Computed values

With PBE+rVV10L, we obtain for ZrHfN2 (space group No. 59) a calculated bandgap energy of 0.00 eV. Calculations on Hf3SnO8 (space group P4/mmm) with DFT (PBE) yield a calculated bandgap energy of 1.66 eV. With PBE0@PBE, we obtain for SnAl2BaO6 (space group No. 121) a calculated bandgap energy of 3.05 eV. With DFT (PBE), we obtain for cubic SrTiO3 (space group Pm-3m) (+2.25% shear strain between [110] and [001]) a calculated bandgap energy of 1.78 eV. Measurements on unstrained SrTiO3 (Pm-3m) find a band gap of 3.2 eV (bulk). Calculations on PbSrSn2O6 (space group I-42m) with PBE0 yield a calculated bandgap energy of 3.27 eV. Calculations on BeCdSi2P4 (space group I-4) with DFT-LDA yield a calculated bandgap energy of 1.26 eV. With PBE0, we obtain for PbTlClI2 (space group No. 123) a calculated bandgap energy of 2.41 eV. With HSE06@PBE, we obtain for LuGaO3 (space group R3c) a calculated bandgap energy of 5.61 eV. With GW (G0W0 from PBE), we obtain for PtRbCsCl6 (space group No. 216) (at 8 GPa) a calculated bandgap energy of 3.22 eV. Calculations on B20 nickel monosilicide (space group No. 198) (+1.2% biaxial strain in the (001) plane) with DFT (PBEsol) yield a calculated bandgap energy of 0.00 eV. As measured, unstrained NiSi (Pnma) has a band gap of 0 eV (a metal, no gap). With HSE06@PBE, we obtain for β-quartz silica a calculated bandgap energy of 7.38 eV. When SiO2 (α-quartz, P3121) is measured, the band gap is 8.9 eV. With GW (G0W0 from PBE), we obtain for gallium nitride (space group No. 194) a calculated bandgap energy of 1.85 eV. Experimentally, GaN (2H, P63mc) has a band gap of 3.44 eV (direct). Calculations on Cu2CdSnO4 (space group P-3m1) with HSE06 hybrid DFT yield a calculated bandgap energy of 0.00 eV. Calculations on GaBP2 (space group No. 160) (-3% biaxial strain in the (0001) plane) with HSEsol yield a calculated bandgap energy of 0.55 eV. Calculations on Sn4Cu4PdAu3 (space group No. 38) (-1.5% uniaxial strain along [100]) with DFT (PBE) yield a calculated bandgap energy of 0.00 eV. Calculations on sylvite (potassium chloride) with r2SCAN meta-GGA yield a calculated bandgap energy of 5.84 eV. Experiment gives KCl (Fm-3m) a band gap of 8.7 eV (rock salt, mostly low-temperature values). Calculations on CsBiRe2O8 (space group P-3m1) (+3% biaxial strain in the (0001) plane, other dimensions held) with DFT (PBEsol) yield a calculated bandgap energy of 0.00 eV. With DFT-LDA, we obtain for GaIn3Se2S2 (space group No. 156) (+3% biaxial strain in the (0001) plane) a calculated bandgap energy of 0.24 eV. Calculations on TiZrSe4 (space group No. 119) with HSE03 yield a calculated bandgap energy of 0.00 eV. Calculations on WVS2Se2 (space group P-6m2) with DFT-LDA yield a calculated bandgap energy of 0.00 eV. With HSE06@PBE, we obtain for MgS (space group P63mc) a calculated bandgap energy of 4.50 eV. Calculations on Hf2GeSiO8 (space group I-4) (+1.6% biaxial strain in the (001) plane) with HSE06@PBE yield a calculated bandgap energy of 6.39 eV. With HSE06@PBE, we obtain for AlLu4LiS8 (space group No. 216) a calculated bandgap energy of 2.21 eV. With DFT (PBE), we obtain for germanium dioxide (space group No. 9) a calculated bandgap energy of 3.20 eV. Experimentally, GeO2 (rutile, P42/mnm) has a band gap of 4.68 eV.